crystal, space group, system, method, remark, result, experimental value
Ti2IrNiSi2, Pmn2_1, "biaxial ε∥ = -1.5%, (100) plane", DFT (LDA), -, density of states N(E) averaged over approximately EF ± 0.4 eV 0.654 states/eV per atom, -
LiBaTiBiO6, F-43m, 12 GPa, DFT-PBE, -, electron effective mass 0.36 m_0, -
ordered W0.5Mo0.5S2, P-3m1, -, HSE06@PBE, -, calculated minimum direct band gap 2.196 eV, "W0.5Mo0.5S2 (alloy, 2H, P63/mmc): smallest direct gap 1.94 eV (80 K, reflectance spectroscopy)"
Sn4C3Ge, P63mc, -, DFT (LDA), -, ΔHf 0.83 eV/atom, -
ordered Ca2Sb0.5As0.5, I4mm, -, DFT-PBEsol, -, average volume per atom 28.6 A^3/atom, -
Ba2Bi2O5, P2_1/c, "(001)-plane biaxial strain: +2.4%, cell clamped out of plane", CHGNet 0.3.0 (machine-learned potential), -, total energy per atom referenced to zero strain 6.054 meV atom⁻¹; mean in-plane stress (negative in compression) 1.951 GPa, -
ordered W0.75Mo0.25O3, Pmm2, "(100)-plane biaxial strain: +1.5%, cell clamped out of plane", DFT-PBEsol, doubtful, harmonic mean of the directional hole effective masses 1.675 m_0, -
EuPdPtAs2, P4/nmm, "(001)-plane biaxial strain: +3%, cell clamped out of plane", DFT-PBE, -, mean NN distance 2.727 Å; shortest bond length from Pd to its first coordination sphere 2.529 Å; maximum first-shell Pd–neighbour separation r_max 2.598 Å, -
HfNbAlC, P-3m1, -, DFT-PBEsol, -, crystallographic density Dx 8.416 g/cm3; mean NN distance 2.374 Å; unit cell dimension a 3.172 Å; unit-cell edge length c 14.06 Å; Hf-site bond length averaged over the 3 nearest neighbours 2.226 Å, -
WPtSe4, P2/m, 1 GPa, optB88-vdW, -, density of states N(E) averaged over approximately EF ± 0.2 eV 0.547 states/eV per atom, -
InS, Pnnm, +2.4% biaxial strain in the (100) plane, DFT-PBE, -, lowest optical phonon frequency at Γ (imaginary shown as negative) 43.82 cm-1, -
Ta6GeSi, Pm-3, -1% biaxial strain in the (001) plane, DFT-r2SCAN, -, average volume per atom 16.7 A^3/atom, -
Si7C3Ge4, R3m, "(0001)-plane biaxial strain: -3%, cell clamped out of plane", GFN1-xTB (tight binding), -, density of states N(E) averaged over approximately EF ± 0.4 eV 0.137 states/eV per atom, -
Sr2TiSnO6, P4/mmm, -, DFT-PBEsol, -, average volume per atom 12.6 A^3/atom, -
TaMoC2, P4/mmm, with the lattice vectors of ZrTaC2, WC+SOC, -, density of states N(E) averaged over approximately EF ± 0.2 eV 0.525 states/eV per atom; mean Fermi speed 6.162 10⁵ m/s, -
AlGaPAs, I2_12_12_1, -, DFT-PBEsol, -, crystallographic density Dx 3.911 g/cm3; mean NN distance 2.393 Å; unit cell dimension a 5.559 Å; unit-cell edge length b 5.561 Å; unit-cell edge length c 22.26 Å, -